1. MoTeSe in R3m: PBE+D3(BJ) compression modulus 53 GPa
2. tetragonal PbTiO₃ in P4mm: MACE-MPA-0 (machine-learned potential) V/N 14 Å³ per atom [experimental value: volume 12.62 Å³/atom (298 K, diffraction)]
3. Cr3Si-type Nb₃Pt: PBEsol electronic DOS in a window of about ±0.4 eV centered on the Fermi energy 1.085 states/eV per atom
4. ScSbSeTe₂, 2D sheet, two layers, parallel, Te over Te: PBE+D3(BJ) unit cell dimension a 4.057 angstrom, mean distance to the closest neighbouring atom 2.875 angstrom, distance between the outermost atomic planes 17.52 angstrom, vertical separation of the two layer centers 10.63 angstrom